Crystal & Space group & Case & experiment & Method & Remark & Result \\
\hline
TiTaWN$_{3}$ & Pm, no. 6 & - & - & r2SCAN+rVV10 & - & density of states within about 0.4 eV of the Fermi level 0.182 states/eV per atom \\
ZnPb$_{2}$WO$_{5}$ & P3m1, no. 156 & - & - & LDA & - & density of states within about 0.2 eV of the Fermi level 0.467 states/eV per atom \\
cesium silver bismuth chloride double perovskite & Fm-3m, no. 225 & - & volume 31.43 Å³/atom (293 K, diffraction) & CHGNet 0.3.0 (machine-learned potential) & - & volume 32.8 Å³/atom \\
BaHgO$_{2}$ & R-3m, no. 166 & - & a = 4.099, c = 19.355 Å (powder, diffraction) & GGA-PBE & - & lattice constant a 4.205 Å; lattice constant c 19.61 Å; density 6.135 g/cm³; mean distance to the nearest neighbour 2.184 Å; shortest distance from Hg to its first shell of neighbours 1.998 Å; longest distance from Hg to its first shell of neighbours 1.998 Å \\
VNI & Cmmm, no. 65 & at a pressure of 6 GPa & - & GGA-PBE & - & volume 16.4 Å³/atom \\
chalcopyrite zinc tin arsenide & I-42d, no. 122 & - & density 5.53 g/cm³ (chalcopyrite, pycnometric), a = 5.851, c = 11.704 Å (chalcopyrite, 298 K) & GGA-PBEsol & - & density 5.525 g/cm³; mean distance to the nearest neighbour 2.495 Å; lattice constant a 5.846 Å; lattice constant c 11.75 Å; mean distance from the Sn site to its 4 nearest neighbours 2.624 Å \\
Sn3C2Ge & I-4m2 & +1.5% uniaxial strain along [110], other dimensions held & - & RPBE & - & energy relative to the unstrained cell 1.810 meV/atom; uniaxial stress, positive in tension 1.792 GPa \\
Pb$_{5}$C$_{2}$Ge$_{2}$Sn & R3m, no. 160 & - & - & PET-MAD-S 1.6 (machine-learned potential) & without LO-TO splitting & highest zone-center phonon 468 cm-1 \\
MoIr & Pm-3m, no. 221 & - & - & r²SCAN & - & density 15.62 g/cm³; mean distance to the nearest neighbour 2.710 Å; lattice constant a 3.129 Å; shortest distance from Ir to another atom 2.710 Å \\
Zr$_{3}$GeO$_{8}$ & Amm2, no. 38 & - & - & SCAN & - & electron effective mass 0.76 m_e \\
ordered Ba$_{0.5}$Sr$_{0.5}$Mg$_{2}$P$_{2}$ & P-3m1, no. 164 & - & - & revPBE & - & hole mass (harmonic mean over directions) 0.352 m_e \\
PbSrZr$_{2}$O$_{6}$ & P4mm, no. 99 & - & - & LDA & doubtful: it includes the strain energy of another functional's geometry & formation energy -3.23 eV/atom \\
Fe$_{3}$Co$_{2}$Ni & P4/mmm, no. 123 & (001) biaxial strain, ε = -2.4% & - & GGA-PBEsol & - & volume 11.1 Å³/atom \\
ZrTa$_{3}$WC$_{5}$ & Cm, no. 8 & - & - & r²SCAN & - & density of states within about 0.2 eV of the Fermi level 0.318 states/eV per atom \\
InGa3As2Sb2 & P3m1 & +0.8% biaxial strain in the (0001) plane & - & PET-MAD-S 1.6 (machine-learned potential) & - & lowest optical phonon at the zone centre (negative if imaginary) 34.32 cm⁻¹ \\
Fe$_{6}$PtNi$_{5}$ & P4/mmm, no. 123 & - & - & PET-OMat-S (machine-learned potential) & - & shear modulus (Hill average) 89.98 GPa; Young's modulus (Hill average) 207.3 GPa; elastic constant C11 255.8 GPa; elastic constant C12 -40.21 GPa; elastic constant C13 65.80 GPa; elastic constant C33 208.0 GPa \\